Simulation summary

Task: estimate the rMS-RPBEl result for In1 Sb1 Sn1 [P3m1] (remark: doubtful: it includes the strain energy of another functional's geometry).
Answer: formation energy from the elements 0.0 eV/atom

Task: estimate the GGA-PBEsol result for Ge1 Pt1 Zr1 [Pnma].
Answer: formation energy from the elements -1.1 eV/atom

Task: estimate the GGA-PBEsol result for Ba2Sr2SeTe3 [Cmmm].
Answer: formation energy from the elements -1.8 eV/atom

Q: What does HSE06+D3(BJ) give for a sheet of V3Te2 [I4/mmm] (1 layer) (remark: doubtful: it includes the strain energy of another functional's geometry)?
A: The formation energy from the elements is -0.1 eV/atom.

Task: estimate the r²SCAN+SOC result for SnSi2Ge6C [Cm] (remark: doubtful: it includes the strain energy of another functional's geometry).
Answer: formation energy from the elements 0.2 eV/atom

Task: estimate the HSE result for MnP-type NiSi [Pnma].
Answer: formation energy from the elements -0.5 eV/atom
As measured, it has a formation enthalpy of -86.3 kJ/mol.

Task: estimate the GGA-PBEsol result for ordered Si₀.₅Sn₀.₅ [I2₁3].
Answer: formation energy from the elements 0.3 eV/atom

Task: estimate the DFT-LDA result for As1 La1 O1 Ru1 [P4/nmm] (remark: doubtful: it includes the strain energy of another functional's geometry).
Answer: formation energy from the elements -2.1 eV/atom